Formula	Space group	Case	Theory	Remark	net magnetization [μB per atom]	lab value
TaZrCrRu	P4mm	-	rev-vdW-DF2	-	0.14	-
L12 Co3Ti	-	-0.75% biaxial strain in the (001) plane	PBEsol	doubtful: the cells may be in different spin or electronic states, so their differences needn't come from the stated change	0.12	-
Fe-Pd-Pt compound FePdPt2	P4/mmm, tetragonal	-	r2SCAN+SOC	-	1.15	-
B2 MnZn	Pm-3m	-	HSE06	-	2.08	-
Fe2NaIO6	R3, rhombohedral	-	r2SCAN	-	0.00	-
MnPtNi4	Cmmm	-0.75% uniaxial strain along [100]	PBEsol	-	1.00	-
XA-type AlCoTi2	-	-	r2SCAN	doubtful	0.50	-
Mn-Ir compound MnIr7	Fm-3m, cubic	-	PBEsol+SOC	not the ground state	0.31	-
V4Te7Se	P3m1, trigonal	-	r2SCAN+D3(BJ)	-	0.43	-
Y-Co-Pd compound Y3Co2Pd	P4/mmm, tetragonal	-	HSE06	-	0.18	-
MnNi5	Cmmm	+1.12% shear strain between [100] and [010]	HSE06	-	1.33	-
iron nitride Fe3N2	I4/mmm, tetragonal	-	PBEsol+SOC	not the ground state	0.00	-
L12 Mn3Ge	Pm-3m	+2.4% uniaxial strain along [001], other dimensions held	PBEsol	-	1.27	unstrained Mn3Ge (D0_22, I4/mmm): saturation moment per atom = 0.23 μB (298 K, composition Mn3.4Ge)
MgMn2P2	P-3m1	-	LDA	-	0.44	-
Sm-Ir-Pt compound SmIrPt	Imma, orthorhombic	-	r2SCAN+SOC	-	1.83	-
calcium iron copper oxide Ca3FeCu2O6	C2/m, monoclinic	-	LDA+SOC	-	0.28	-
V2Na2Br5Cl	Amm2, orthorhombic	-	r2SCAN	not the ground state; doubtful: two programs disagree under PBEsol	0.60	-
chromium ditelluride	Pa-3, cubic	-	PBEsol	-	0.77	CrTe2 (P-3m1): saturation moment per atom = 0.7 μB (magnetisation)
manganese carbide Mn2C	Pnnm, orthorhombic	-	PBEsol	-	0.94	-
manganese aluminum	Pm-3m, cubic	-1% biaxial strain in the (111) plane	SCAN+rVV10	-	1.63	-
Fe-Ni compound Fe5Ni	P4/mmm, tetragonal	+3% uniaxial strain along [001], other dimensions held	HSE06	not the ground state	2.66	-
gold manganese antimonide AuMnSb	P4/nmm, tetragonal	-	PBEsol	not the ground state	1.04	-
Fe-Au-Ni compound FeAuNi	I4mm, tetragonal	-	PBEsol+SOC	-	1.11	-
YFO	R-3c, rhombohedral	-	PBEsol	-	0.52	-
Mn-Ag-Zn-In compound MnAgZnIn	P4mm, tetragonal	-2.25% uniaxial strain along [110]	PBEsol	doubtful: it relaxed to a cell whose proportions differ from the given one's by over 8%	0.68	-
VPd2Pt	P4/mmm	-	PBEsol	-	0.29	-
iron gallium telluride FeGa2Te4	P-42m, tetragonal	-	PBEsol+SOC	not the ground state	0.56	-
FeRh2Sn	I4/mmm	-	revTPSS	not the ground state	0.00	saturation moment per atom = 0.925 μB (tetragonally distorted Heusler, 4.2 K)
Rh-Cu-Ni compound Rh3CuNi4	P4/mmm, tetragonal	on the lattice of Rh3CuAl4	LDA	-	0.00	-
CoPdNi4	Cmmm	-	PBEsol+SOC	-	0.79	-
perovskite gadolinium scandium oxide	-	+3% uniaxial strain along [100], other dimensions held	HSE06	-	1.40	-
neodymium gold zinc silicide Nd2AuZnSi2	P-6m2, hexagonal	at 2 GPa	PBEsol	-	1.19	-